Simulation summary

LaGa2Sb (P4/mmm); rev-vdW-DF2; mean atomic volume 24 Å³/atom
Sr2MnO2Cl2 (I4/mmm, No. 139), -1.6% uniaxial deformation along [001]; r2SCAN+rVV10; mean atomic volume 18 Å³/atom
B2 NiAl, -1% uniaxial deformation along [110]; DFT-LDA; mean atomic volume 11 Å³/atom [experiment: unstrained NiAl (Pm-3m): volume 11.96 Å³/atom (diffraction)]
MgHg3RhNi (C2/m, No. 12), at a pressure of 8 GPa; r²SCAN; mean atomic volume 19 Å³/atom